We ran GGA-PBEsol on GaAlAs2 [Cm] (+1.6% biaxial strain in the (100) plane) and found that its cell volume per atom is 24 A^3/atom. We ran r2SCAN meta-GGA on orthorhombic ordered SrHf0.5Ti0.5O3 [Pmm2] (-1.5% (010) biaxial strain) and found that its ΔE vs. the undeformed cell is 6.828 meV per atom and its avg. in-plane stress (+ = tension) is -5.576 GPa. When Li2HfMoO6 [R3] is calculated with PET-OMat-S (machine-learned potential), the cell volume per atom is 12 A^3/atom. When tetragonal AgVF6 [P42nm] is calculated with PBE+U, the enthalpy of formation is -2.5 eV/atom. We ran GGA-PBEsol on trigonal Ni2NBr [P3m1] and found that its density of states within about 0.2 eV of the Fermi energy is 0.979 states/eV per atom. We ran DFT-LDA on VGe3 [Pm-3n] (+1.5% uniaxial strain along [111]) (remark: doubtful) and found that its spin polarization P close to the Fermi level is -36.67 %. When a sheet of SnMoSe4 is calculated with r2SCAN meta-GGA, the density of states within about 0.2 eV of the Fermi energy is 0.312 states/eV per atom. We ran PET-OMAD-S (machine-learned potential) on orthorhombic ordered In0.5Al0.5As0.25Sb0.75 [Pmm2] and found that its bulk modulus B is 49 GPa. When monoclinic YSc6InN8 [C2/m] is calculated with GGA-PBEsol, the lattice parameter a is 10.18 Å, the unit-cell parameter b is 4.562 Å, the unit-cell parameter c is 9.067 Å, the density is 5.155 g/cm3, the ⟨dNN⟩ is 2.231 Å and the angle between the a and c axes of the conventional cell is 116.5 degrees. Experiment gives unstrained VOCl (orthorhombic layered oxyhalide (FeOCl type), Pmmn) a band gap of 2.0 eV (optical absorption). We ran LAK on orthorhombic vanadium(III) oxide chloride (VOCl) [Pmmn] (-2.4% (001) biaxial strain) and found that its calculated band gap is 0.3 eV. When monoclinic PdFe2 [C2/m] is calculated with revTPSS (remark: not the ground state), the calculated band gap is 0.0 eV. We ran GFN1-xTB (tight binding) on orthorhombic ZrTi2VC4 [Pmmm] (remark: without LO-TO splitting) and found that its highest phonon wavenumber at q = 0 (without LO–TO splitting) is 776 cm⁻¹.